First-principles data

compound  space group  case  lab value  theory  remark  result
Cs2RbIrCl6  Fm-3m  -  -  MS2  doubtful: it includes the strain energy of another functional's geometry  ΔHf -1.53 eV per atom
Zn2SSe  Pmm2  -  -  r2SCAN meta-GGA  -  average volume per atom 21.1 Å³ per atom
AuGaTe2  P1  (001) biaxial strain, ε = +1%  -  rVV10  without LO-TO splitting  maximum zone-center phonon frequency (no LO-TO splitting) 217 1/cm
In2GaAlSb4  Amm2  -  -  HISS  -  hole conductivity effective mass (directional harmonic mean) 0.122 m0; E_mix (ref. In3AlSb4 and Ga3AlSb4, both Amm2) 7.005 meV atom⁻¹
ZrZnGa2  P4/mmm  -  -  HSE06 hybrid DFT  -  average volume per atom 16.7 Å³ per atom
K3ScCl6  R-3  under uniaxial strain of +2.4% in the [0001] direction  -  r2SCAN meta-GGA  -  average volume per atom 30.8 Å³ per atom
LaPdNiZn  R3m  -  -  MS1  -  ΔHf -0.53 eV per atom
stannite Cu2ZnSiS4  I-42m  -  Cu2ZnSiS4 (Pmn21): volume = 18.26 Å³/atom (296 K, diffraction)  HSE06 hybrid DFT  doubtful: the cell isn't fully relaxed  average volume per atom 18.3 Å³ per atom
cotunnite-type CaH2  -  -  -  PET-OMAD-S (machine-learned potential)  -  modulus of rigidity (Hill average) 31.93 GPa; Young's modulus (Voigt–Reuss–Hill average) 78.38 GPa; ν (Hill average) 0.227; aggregate compressional wave velocity VP 6.650 km s⁻¹; polycrystalline transverse sound velocity 3.950 km s⁻¹; ΘD (elastic) 578.9 K
Fr3CsBr4Cl4  Amm2  -  -  r2SCAN meta-GGA  -  minimum optical phonon frequency ω_min at the Γ point (imaginary modes negative) 18.33 1/cm
InAl2GaAsBi3  Pm  under 1 GPa pressure  -  DFT-LDA  -  calculated bandgap energy 0.00 eV
YScAl4  F-43m  -  -  MACE-MPA-0 (machine-learned potential)  -  aggregate compressional wave velocity VP 6.912 km s⁻¹; polycrystalline transverse sound velocity 4.186 km s⁻¹; ΘD (elastic) 513.2 K